First-principles data

We ran DFT (PBEsol) on wurtzite GaAs (space group P63mc) and found that its hole mass (harmonic mean over directions) is 0.080 m_e, its shear modulus (Hill average) is 42.78 GPa, its Young's modulus (Hill average) is 106.5 GPa, its elastic constant C11 is 132.9 GPa and its elastic constant C12 is 45.25 GPa. Measurements on GaAs (F-43m) find a shear modulus of 48.7 GPa and a Young's modulus of 116 GPa. Measurements on GaAs (zincblende, F-43m) find a hole mass of 0.47 m_e (300 K).

When MgZnW₂O₈ (space group P2) is calculated with r2SCAN meta-GGA, the electron effective mass is 1.83 electron masses.

When CdSn3O4 (space group Cm) is calculated with DFT-LDA (remark: doubtful: it includes the strain energy of another functional's geometry), the formation energy is -1.4 eV per atom.

When KLaNiO₃ (space group C2/m) is calculated with PBE+U, the lattice constant a is 13.41 Å, the lattice constant b is 3.934 Å, the lattice constant c is 7.499 Å and the β of the conventional cell is 105.6 °.

We ran r2SCAN meta-GGA on ordered MoS₁.₅Se₀.₅ (space group P3m1) (remark: doubtful: it includes the strain energy of another functional's geometry) and found that its formation energy is -0.9 eV per atom.

We ran DFT (PBE) on Ta₂NbRu₃ (space group P4/mmm) and found that its lattice constant a is 3.074 Å, its lattice constant c is 10.22 Å, its density is 13.03 g/cm³, its mean distance to the nearest neighbour is 2.711 Å, its shortest distance from Nb to its first shell of neighbours is 2.877 Å and its longest distance from Nb to its first shell of neighbours is 3.416 Å.

When tungsten disulfide (WS₂) (space group P6₃/mmc) (biaxially strained by -1.2% in the (0001) plane) is calculated with PBE+D3(BJ) (remark: without LO-TO splitting), the highest zone-center phonon is 445 cm⁻¹. As measured, WS2 (P63/mmc) has a highest zone-centre phonon of 438 cm⁻¹ (at 300 K, by infrared reflectance, on a pressed pellet).

We ran DFT (PBE) on Ba₂OS (space group P3m1) and found that its volume is 35 Å³ per atom.

We ran PBE+U on Eu₃Rh₃Sb₄ (space group I-43d) and found that its formation energy is -0.6 eV per atom.

We ran HSEsol on TiNiSi (space group F-43m) and found that its calculated band gap is 1.0 eV.

When CuAu-ordered GaAs₀.₅Sb₀.₅ (biaxially strained by +1.2% in the (001) plane) is calculated with r2SCAN meta-GGA, the volume is 26 Å³ per atom.

We ran PET-OMAD-S (machine-learned potential) on YScAlN₃ (space group P3m1) and found that its volume is 11 Å³ per atom.

When MgAl₃ (space group Cmmm) (biaxially strained by +3% in the (001) plane) is calculated with DFT (PBE), the density of states within about 0.2 eV of the Fermi level is 0.412 states/eV per atom and the mean in-plane stress, positive in tension is 2.178 GPa.

We ran HSE06@PBE on a 2D form of BiAsS₃ and found that its calculated band gap is 2.0 eV.

We ran DFT (PBE) on NiSnV₂O₈ (space group C2/m) (remark: doubtful) and found that its hole mass (harmonic mean over directions) is 7.672 m_e.

We ran DFT (PBEsol) on Co5Pt2Cu (space group P3m1) (+0.5% biaxial strain in the (0001) plane) and found that its volume is 12 Å³ per atom.

We ran r2SCAN meta-GGA on Y₂ScAlO₆ (space group P-6m2) and found that its bulk modulus is 174 GPa.

When BiNbSe₄ (space group P-6m2) (biaxially strained by -3.6% in the (0001) plane) is calculated with DFT-LDA, the density of states within about 0.2 eV of the Fermi level is 0.847 states/eV per atom.

We ran DFT (PBEsol) on hcp iron and found that its volume is 10 Å³ per atom. When Fe (Im-3m) is measured, the volume is 11.76 Å³/atom (298 K, diffraction).

We ran DFT (PBE) on CSi2O6 (space group C222) (at 12 GPa) and found that its calculated band gap is 6.1 eV.

When HfNiGe (space group F-43m) (on the lattice of HfNiSn) is calculated with DFT (PBEsol), the magnetic moment is 0.0 μB per atom.

We ran DFT (PBEsol) on KCdSb (space group P4/nmm) (-3% biaxial strain in the (001) plane) (remark: doubtful: the k-mesh, or the interpolation on it, may be too coarse) and found that its lowest optical phonon at the zone centre (negative if imaginary) is 34.13 cm⁻¹.

When CdZnSnO₄ (space group Pmma) is calculated with DFT (PBEsol), the volume is 13 Å³ per atom.

When vanadium(V) oxyfluoride (VOF₃) (space group P2₁/c) (ε_biax = +1.5% in the (010) plane, all other strains zero) is calculated with PBE+D3(BJ), the hole mass (harmonic mean over directions) is 6.707 m_e, the energy relative to the unstrained cell is -0.137 meV/atom and the mean in-plane stress, positive in tension is 0.594 GPa.

We ran r2SCAN meta-GGA on Cs2SnI6 (space group Fm-3m) (-1% uniaxial strain along [001]) and found that its volume is 46 Å³ per atom. Experiment gives unstrained Cs2SnI6 (Fm-3m) a volume of 43.67 Å³/atom (293 K, diffraction).

We ran DFT (PBEsol) on AgInCuSn (space group Pm) (ε_biax = +2.4% in the (001) plane, all other strains zero) and found that its mean distance to the nearest neighbour is 2.735 Å, its shortest distance from In to its first shell of neighbours is 2.706 Å and its longest distance from In to its first shell of neighbours is 3.254 Å.

When As₄NI (space group P3m1) is calculated with DFT-LDA, the density of states within about 0.4 eV of the Fermi level is 0.325 states/eV per atom.

We ran MACE-MPA-0 (machine-learned potential) on CaAgO2 (space group Cmme) (+2.4% uniaxial strain along [001]) and found that its energy relative to the unstrained cell is 2.404 meV/atom and its uniaxial stress, positive in tension is 2.300 GPa.

When ordered HgS₀.₆Se₀.₄ (space group I-4m2) is calculated with Stillinger-Weber (force field), the volume is 26 Å³ per atom.

We ran PBE+D3(BJ) on VHfTaS6 (space group P3m1) (-1% uniaxial strain along [1-100]) and found that its lattice constant c is 16.97 Å, its density is 5.956 g/cm³, its mean distance to the nearest neighbour is 2.446 Å, its shortest distance from V to its first shell of neighbours is 2.375 Å, its longest distance from V to its first shell of neighbours is 2.389 Å and its mean transverse strain is 0.180 %.

When In₂AlP₂Sb (space group Imm2) is calculated with PET-OMAD-S (machine-learned potential), the volume is 26 Å³ per atom.

When a 2D form of molybdenum disulphide (MoS₂) (in-plane εxx = εyy = -1.6%) is calculated with DFT (PBE), the lowest optical phonon at the zone centre (negative if imaginary) is 282.4 cm⁻¹.